r2SCAN run on Cs2NaLi2Br5 (space group No. 1), -1.5% [100] uniaxial strain finished: effective mass of electrons = 0.39 m_0
r2SCAN run on BaNb5O8 (space group No. 83), +1.5% (001) biaxial strain finished: D(E) averaged from about 0.4 eV below to about 0.4 eV above E_F = 0.170 states/eV per atom, elastic strain energy = 7.171 meV/atom, avg. in-plane stress (+ = tension) = 5.606 GPa
PET-MAD-S 1.6 (machine-learned potential) run on CuGaTeS (space group Cc) finished: volume = 22.7 A^3/atom
r2SCAN run on Fe7Mn (space group No. 47) finished: enthalpy of formation = 0.06 eV atom⁻¹
PET-OMAD-S (machine-learned potential) run on SbTeSe4 (space group No. 12), R-3m configuration (remark: doubtful: it includes the strain energy of another functional's geometry) finished: relative energy vs. C2/c ordering = 5.452 meV/atom
r2SCAN run on Na2InGaSe4 (space group No. 82) (remark: without LO-TO splitting) finished: highest-frequency Γ mode without LO–TO splitting = 254 1/cm
HSE06 run on Ga3Al3N4P2 (space group P3m1), -4.5% uniaxial strain along [11-20] finished: calculated E_gap = 0.00 eV
HSE06 run on Na2FeGeS4 (space group C2), spins up-up-down finished: calculated E_gap = 2.60 eV
HISS run on Sc2ZrNiCu2Ga3 (space group No. 8) (remark: doubtful: it includes the strain energy of another functional's geometry) finished: relative energy vs. Amm2 ordering = -2.128 meV/atom
PBEsol run on CoPt2 (space group I4/mmm), +2% biaxial strain in the (001) plane finished: D(E) averaged from about 0.2 eV below to about 0.2 eV above E_F = 0.980 states/eV per atom, average Fermi velocity = 4.059 10⁵ m/s, spin polarisation of the electronic states near the Fermi level = -49.81 %, largest on-site spin moment = 1.958 μ_B, avg. in-plane stress (+ = tension) = 6.798 GPa
PBEsol run on CaSnC2O6 (space group No. 148), -1.5% (0001) biaxial strain finished: calculated E_gap = 3.35 eV
SevenNet-0 (machine-learned potential) run on TaNbS4 (space group No. 1) (remark: doubtful: it includes the strain energy of another functional's geometry) finished: relative energy vs. Pm ordering = -0.034 meV/atom
mBEEF run on In4B2N4AsP (space group No. 8) (remark: doubtful: it includes the strain energy of another functional's geometry) finished: enthalpy of formation = -0.12 eV atom⁻¹
MS-PBEl run on Nb2RuPt3Si4 (space group P-4m2), at 15 GPa finished: R(589 nm) = 51.97 %, 589 nm refractive index = 3.998, 589 nm extinction coefficient = 2.884, 193 nm refractive index = 2.014, 193 nm extinction coefficient = 2.183
HSE06 run on AuGaSnSe4 (space group No. 82) finished: volume = 26.9 A^3/atom
PBEsol run on Fe5Si (space group No. 189), +0.5% (0001) biaxial strain finished: volume = 10.3 A^3/atom
r2SCAN run on LaAuGa6 (space group No. 123), -1.5% (001) biaxial strain finished: strain along the (001) plane normal = 1.389 %
r2SCAN run on In5N2As2Sb (space group No. 160), -2% [0001] uniaxial strain finished: calculated E_gap = 0.00 eV
PBEsol run on MgCdSeTe (space group No. 156) finished: calculated E_gap = 0.77 eV
WC run on Y2C electride (space group R-3m), +1.5% biaxial strain in the (10-10) plane finished: D(E) averaged from about 0.2 eV below to about 0.2 eV above E_F = 0.933 states/eV per atom, average Fermi velocity = 2.190 10⁵ m/s
PBEsol run on LiRhSi2 (space group P4/nmm) finished: volume = 14.3 A^3/atom
r²SCAN+rVV10 run on Fe4C2AsSe (space group No. 187) finished: D(E) averaged from about 0.2 eV below to about 0.2 eV above E_F = 0.566 states/eV per atom, spin polarisation of the electronic states near the Fermi level = -32.92 %, largest on-site spin moment = 2.426 μ_B
GAM run on L10 NiFe (space group No. 123) (remark: not the ground state) finished: net spin moment = 0.00 μB/atom; vs expt.: Fe0.5Ni0.5 (alloy, Fm-3m): saturation moment per atom 1.65 μB (magnetisation)
SevenNet-l3i5 (machine-learned potential) run on Li7Au2 (space group No. 162) finished: enthalpy of formation = -0.27 eV atom⁻¹